We ran HSE06, with the vacuum from r2SCAN+rVV10 on a (001)-oriented surface of orthorhombic tungsten molybdenum sulfide (WMoS$_4$) [Pnma, #62] (against: TiO2) and found that its ionisation energy by HSE06 is 5.60 eV and its electron affinity by HSE06 is 4.11 eV.
We ran HSEsol on trigonal ZnAlPS [P3m1, #156] and found that its net moment is 0.00 μB per atom.
When monoclinic Na$_2$LaAcO$_2$N$_2$H$_2$ [C2/m, #12] is calculated with PBE0, the net moment is 0.00 μB per atom.
We ran BEEF-vdW, on RPBE's structures on a (001)-oriented surface of tetragonal Ti$_2$CuHg intermetallic [P4/nmm, #129] (slab: large) and found that its adsorption energy of F by BEEF-vdW is 0.05 eV.
When a (10-10)-oriented surface of hexagonal Y$_3$Zr$_2$Sn$_3$ intermetallic [P6$_3$/mcm, #193] is calculated with r2SCAN meta-GGA, the work function is 3.22 eV.
We ran r2SCAN meta-GGA on tetragonal LuWO$_4$Cl [P4/nmm, #129] and found that its net moment is 0.00 μB per atom.
We ran r2SCAN+rVV10 on monoclinic lithium lanthanum tin telluride (LiLa$_3$SnTe$_3$) [Cc, #9] and found that its energy of formation is -1.44 eV per atom.
When Ca$_{Y}$ in orthorhombic YAgBr$_2$Cl$_2$ [Cmmm, #65] is calculated with the study of a defect (r2SCAN, against HSE06's band edges, with one trapped carrier's self-interaction removed), the defect's formation energy in mid-gap, under the growth that favours it is 0.19 eV.
We ran a learned potential, on slabs that it relaxed and DFT didn't on rhombohedral cobalt platinum oxide (Co$_2$Pt$_3$O$_8$) [R-3m, #166] and found that its mean surface energy of the equilibrium shape, from slabs that a learned potential relaxed and DFT didn't is 0.81 J/m², its share of the equilibrium shape on its main form of face, from slabs that a learned potential relaxed and DFT didn't is 63 %, its flatness of the equilibrium shape, from slabs that a learned potential relaxed and DFT didn't is 3.12, its elongation of the equilibrium shape, from slabs that a learned potential relaxed and DFT didn't is 1 and its sphericity of the equilibrium shape, from slabs that a learned potential relaxed and DFT didn't is 0.71.
When paramontroseite VO$_2$ is calculated with r2SCAN meta-GGA, the volume is 10.7 Å³ per atom. As measured, it has a volume of 11.21 Å³/atom (diffraction).
We ran r2SCAN+rVV10 on monoclinic indium aluminum sulfide (In$_4$Al$_2$S$_9$) [P2$_1$, #4] and found that its shear modulus is 18 GPa and its Young's modulus is 45 GPa.
When tetragonal manganese nitride (MnN) [P4/mmm, #123] is calculated with r2SCAN meta-GGA, the shear modulus is 115 GPa and the Young's modulus is 285 GPa.
When a (100)-oriented surface of triclinic CsHg intermetallic [P-1, #2] is calculated with r2SCAN meta-GGA (remark: on (100), O next to Cs, H to Cs and Hg), the barrier to splitting adsorbed H2O in r2SCAN is 0.87 eV, the barrier to splitting gaseous H2O in r2SCAN is 0.30 eV, the energy of H2O's fragments side by side in r2SCAN is -0.56 eV and the transition-state energy for splitting H2O in r2SCAN is 0.3 eV.
When rhombohedral cesium nickel iron oxide (CsNi$_3$FeO$_8$) [R-3m, #166] is calculated with r2SCAN+U, the energy of formation is -1.08 eV per atom.
When hexagonal ReIr$_3$ intermetallic [P6$_3$/mmc, #194] is calculated with r2SCAN meta-GGA, the volume is 14.2 Å³ per atom.
We ran optB86b-vdW on tetragonal Ta$_2$WAu$_2$ intermetallic [I4/mmm, #139] and found that its volume is 17.0 Å³ per atom.
When rhombohedral CdZnTeSe [R3m, #160] is calculated with r2SCAN+rVV10, the density is 5.65 g/cm³, the energy above competing phases is 32 meV/atom and the cohesive energy is 2.70 eV/atom.
When Ge on As's site in Al5As3S3 [Pna21] is calculated with r2SCAN+rVV10, against HSE06's band edges, the dopant acceptor level above the valence-band top is 1.03 eV and the defect's deepest level, from the nearer band edge is 1.03 eV.
We ran r2SCAN meta-GGA on Cs3CuU4V4O24 [P1] and found that its theoretical least direct gap is 0.85 eV.
When Pb3HfO8 [P2] is calculated with HSE06 hybrid DFT, the energy of formation is -1.45 eV per atom.
We ran r2SCAN meta-GGA on monoclinic KNH$_2$ [P2$_1$/m, #11] and found that its volume is 13.1 Å³ per atom. When it is measured, the volume is 13.86 Å³/atom (diffraction).
We ran DD-r2SCANH with spin-orbit coupling on Zn3TeS2 [Cc] and found that its theoretical band gap is 2.96 eV.
We ran r2SCAN+rVV10, against HSE06's band edges on Ni$_{Cu}$ in tetragonal copper magnesium aluminum telluride (CuMg$_2$AlTe$_4$) [I-4, #82] and found that its defect's donor level, below the conduction-band bottom is 1.89 eV, its defect's acceptor level, above the valence-band top is 1.94 eV, its defect's deepest level, from the nearer band edge is 0.68 eV, its peak energy of the acceptor's emission is 1.73 eV and its defect's classical barrier to capture is 4.74 eV.
We ran r2SCAN meta-GGA on orthorhombic Ta$_2$FeOsAl$_2$ intermetallic [Cmcm, #63] and found that its spin polarisation of the current, negative for the minority spin is 0.00 %, its lowest plasma frequency of any direction is 2.38 eV, its highest plasma frequency of any direction is 2.45 eV, its resistivity times mean free path is 21.3 10⁻¹⁶ Ω m², its resistivity times mean free path, along the best axis is 19.7 10⁻¹⁶ Ω m² and its resistivity times mean free path, along the worst axis is 23.4 10⁻¹⁶ Ω m².
When a (10-11)-oriented surface of rhombohedral lanthanum yttrium boride (LaY$_2$B$_6$) [R-3m, #166] is calculated with r2SCAN meta-GGA, the work function is 2.44 eV.
When trigonal sodium thallium vanadium oxide (Na$_2$Tl$_2$V$_2$O$_7$) [P-3, #147] is calculated with r2SCAN meta-GGA, the energy of formation is -2.15 eV per atom.
We ran r2SCAN meta-GGA on tetragonal barium samarium palladium oxide (BaSm$_2$PdO$_5$) [P4/mbm, #127] and found that its bulk modulus is 140 GPa.
When hexagonal LiBC [P-6m2, #187] is calculated with r2SCAN+rVV10, the energy of formation is -0.43 eV per atom.
We ran r2SCAN+rVV10 on monoclinic hafnium molybdenum chloride (HfMo$_3$Cl$_{10}$) [C2/m, #12] and found that its volume is 28.0 Å³ per atom.
When trigonal sodium lead sulfide (Na$_2$PbS$_2$) [P-3m1, #164] is calculated with r2SCAN meta-GGA, the net moment is 0.00 μB per atom.
When tetragonal Zr$_2$SnGeSbTe [P4mm, #99] is calculated with r2SCAN meta-GGA, the shear modulus is 65 GPa and the Young's modulus is 159 GPa.
We ran r2SCAN+rVV10 on tetragonal BiHf$_7$Si$_7$BO$_{32}$ [P-42m, #111] and found that its density is 7.10 g/cm³, its energy above competing phases is 35 meV/atom and its cohesive energy is 7.01 eV/atom.